Formula, Symmetry, System, Functional, Remark, Result, experiment
cubic perovskite cesium magnesium chloride, -, at 4 gigapascals, BLYP, -, lowest optical phonon at the zone centre (negative if imaginary) 90.73 cm⁻¹; mean electronic relative permittivity 3.000; long-wavelength refractive index (mean over directions) 1.732; birefringence (extraordinary less ordinary index) 0.000, -
B2 FeCo, -, +2.4% (110) biaxial strain, MEAM (force field), -, volume 12.1 Å³/atom, unstrained FeCo (Pm-3m): volume 11.66 Å³/atom (diffraction)
VTl2F6, "Fm-3m, no. 225", uniaxially strained by -0.8% along [111], r2SCAN meta-GGA, "doubtful: the cells may be in different spin or electronic states, so their differences needn't come from the stated change", density of states within about 0.2 eV of the Fermi level 0.592 states/eV per atom; largest spin moment on one atom 0.872 μB; energy relative to the unstrained cell -8.357 meV/atom, -
Pb5SrTe6, "C2/m, no. 12", -, DFT (PBEsol), doubtful, static dielectric constant 93.2, -
MgRuPdIn, F-43m, -0.8% biaxial strain in the (111) plane, r2SCAN+D3(BJ), -, "density of states within about 0.2 eV of the Fermi level 0.381 states/eV per atom; mean Fermi velocity 6.139 10⁵ m/s; energy relative to the unstrained cell 2.011 meV/atom; mean in-plane stress, positive in tension -2.588 GPa", -
Sr2Co3O5, Immm, -, HISS, doubtful: it relaxed to a cell whose proportions differ from the given one's by over 8%, volume 12.8 Å³/atom, -
WMoRu5Cu, Amm2, -, DFT (PBEsol), without LO-TO splitting, highest zone-center phonon 255 cm-1, -
Ca6SnO8, Fm-3m, -, PET-OMAD-S (machine-learned potential), -, shear modulus (Hill average) 68.01 GPa; Young's modulus (Hill average) 167.5 GPa; elastic constant C11 196.7 GPa; elastic constant C12 57.74 GPa; elastic constant C44 67.04 GPa; Poisson's ratio (Hill average) 0.232, -
InLuFr2I6, "Fm-3m, no. 225", -, DFT (PBEsol), -, elastic constant C44 1.25 GPa; Poisson's ratio (Hill average) 0.361, -
Rb2Mg2PAs, P4mm, -, DFT (PBEsol), -, lowest optical phonon at the zone centre (negative if imaginary) 71.35 cm⁻¹; mean electronic relative permittivity 6.634; long-wavelength refractive index (mean over directions) 2.576, -
PbSnCu4Se6, "Cm, no. 8", -, PET-OMat-S (machine-learned potential), without LO-TO splitting, highest zone-center phonon 204 cm-1, -
AlTi2N, "P63/mmc, no. 194", +1% (0001) biaxial strain, HSE06 hybrid DFT, without LO-TO splitting, highest zone-center phonon 602 cm-1, -
HfPt2S2Se4, C2/m, -, HSE06+D3(BJ), without LO-TO splitting, highest zone-center phonon 334 cm-1, -
CaRbSbI6, "P312, no. 149", -, r2SCAN+D3(BJ), doubtful: it includes the strain energy of another functional's geometry, formation energy -1.41 eV/atom, -
Si4CGe3, "P-4m2, no. 115", -, rev-vdW-DF2, -, density of states within about 0.2 eV of the Fermi level 0.052 states/eV per atom, -
KF2, "I4/mmm, no. 139", -, r2SCAN+D3(BJ)-ATM, -, volume 16.0 Å³/atom, -
Au5Pd, "Cmmm, no. 65", same cell size and shape as NiAu5, EAM (force field), -, lowest optical phonon at the zone centre (negative if imaginary) 77.58 cm⁻¹, -
B2 CoAl, Pm-3m, +1.5% shear strain between [001] and [110], MEAM (force field), -, lowest optical phonon at the zone centre (negative if imaginary) 288.2 cm⁻¹, -
RhCa2, "Fm-3m, no. 225", -, r2SCAN meta-GGA, -, density of states within about 0.2 eV of the Fermi level 0.782 states/eV per atom; mean Fermi velocity 3.992 10⁵ m/s; shear modulus (Hill average) 15.90 GPa; Young's modulus (Hill average) 42.46 GPa; elastic constant C11 95.71 GPa; elastic constant C12 16.43 GPa, -
TlSrClBr2, "P21/m, no. 11", -, DFT (PBEsol), -, static dielectric constant 9.4, -
Ga3AgLa2, "P3m1, no. 156", at 1.5 gigapascals, r2SCAN meta-GGA, -, lowest optical phonon at the zone centre (negative if imaginary) 88.75 cm⁻¹, -
Ag2Cu2Rh, "C2/m, no. 12", -, r2SCAN meta-GGA, -, volume 14.3 Å³/atom, -
Mg2SeTe, "P4/mmm, no. 123", under +3.38% shear between [100] and [001], HSE06 hybrid DFT, -, calculated smallest direct gap 1.507 eV; energy relative to the unstrained cell 3.103 meV/atom; shear stress 1.264 GPa, -
CuYMgAsP, "Cm, no. 8", -, DFT (PBEsol), -, volume 19.3 Å³/atom, -